Computed values

indium gallium aluminum nitride (In₂GaAl₃N₆) in P3m1, no. 156, point defect Ge(Al) (site 2 of 3), 1 in 9 by PBE -> substitution energy 3.30 eV
cementite (Fe3C) in Pnma, (100) surface, 5.0 Å film by PBE -> density of electronic states g(E) within roughly 0.2 eV on either side of the Fermi level 0.861 states/eV per atom, DOS spin polarization near EF -52.23 %, maximum local spin moment 2.500 μB
TiZnO₂Cl₂ in Pmm2, no. 25, two-dimensional structure, 2 layers by PBE+D3(BJ) -> cleavage energy 0.25 J/m^2
zinc-blende InP in F-43m by LDA -> volume per atom 24.7 Å³ per atom [measured: volume = 25.27 Å³/atom (diffraction)]